{"formula": "ordered FeSe0.5Te0.5", "case": "two-dimensional (2D) nanosheet", "xc": "LDA", "remark": "doubtful", "density of electronic states g(E) within roughly 0.2 eV on either side of the Fermi level [states/eV per atom]": 0.769}
{"formula": "Ca2HfRuO6", "sg": "C2/m", "xc": "PBE", "mean atomic volume [A^3/atom]": 12}
{"formula": "SnPt3Se8", "case": "sheet", "xc": "GFN1-xTB (tight binding)", "calculated minimum vertical band gap [eV]": 1.236}
{"formula": "Ag1 Au7 In3 Ni5", "sg": "Amm2, No. 38", "xc": "r2SCAN+rVV10", "density of electronic states g(E) within roughly 0.4 eV on either side of the Fermi level [states/eV per atom]": 0.577}
{"formula": "Mg1 S3 Zr1", "sg": "P1, No. 1", "xc": "MACE-MPA-0 (machine-learned potential)", "formation enthalpy [eV atom⁻¹]": -1.4}
{"formula": "ordered Si0.625Ge0.375", "sg": "P-43m, No. 215", "case": "(111) biaxial strain, ε = +2.4%", "xc": "GFN1-xTB (tight binding)", "mean atomic volume [A^3/atom]": 24}
{"formula": "ordered Sc0.5Ga0.5N", "sg": "P3m1, No. 156", "xc": "PBE", "lattice constant a [angstrom]": 3.391, "c-axis lattice parameter [angstrom]": 5.313, "D_calc [g/cm³]": 4.479, "average nearest-neighbor distance [angstrom]": 2.007, "shortest bond length from Sc to its first coordination sphere [angstrom]": 2.056, "largest Sc–ligand distance in the first coordination shell [angstrom]": 2.153}
{"formula": "ZrSiS", "sg": "P4/nmm", "xc": "r2SCAN", "mean atomic volume [A^3/atom]": 17, "experiment": "volume = 16.95 Å³/atom (diffraction)"}